silver subfluoride (Ag2F): calculated and measured properties

Lattice constant c
- calculated, PBEsol: 5.738 Å
- calculated, PBE: 5.787 Å
- calculated, r2SCAN: 5.723 Å
- experiment: 5.691 Å (hexagonal, CdI2 type, X-ray powder diffraction)

Formation energy
- calculated, AM05: -0.676 eV/atom
- calculated, the RPA on formation and cohesion (on r²SCAN's orbitals): -0.71 eV/atom
- calculated, r2SCAN: -0.847 eV/atom
- calculated, PBE: -0.696 eV/atom
- calculated, PW91: -0.722 eV/atom
- calculated, r²SCAN+rVV10: -0.858 eV/atom
- calculated, rev-vdW-DF2: -0.736 eV/atom
- calculated, SCAN: -0.832 eV/atom
- calculated, PET-MAD-S 1.6 (machine-learned potential): -0.854 eV/atom
- calculated, r²SCAN+D4: -0.853 eV/atom
- calculated, HSE06: -0.738 eV/atom
- calculated, SevenNet-0 (machine-learned potential): -0.697 eV/atom
- calculated, PBEsol: -0.681 eV/atom
- experiment: -50.3 kcal/mol, or -0.727 eV/atom (formation enthalpy)
- experiment: -211 kJ/mol, or -0.729 eV/atom (formation enthalpy, 298.15 K)
- experiment: -210.7 kJ/mol, or -0.7279 eV/atom (formation enthalpy, anti-CdI2 type, 298 K)

Thermal expansion at 300 K
- calculated, PBEsol: 23.58 10⁻⁶/K
- calculated, PET-OMAD-S (machine-learned potential): 21.02 10⁻⁶/K
- experiment: 23 10⁻⁶/K (295 K, neutron powder diffraction)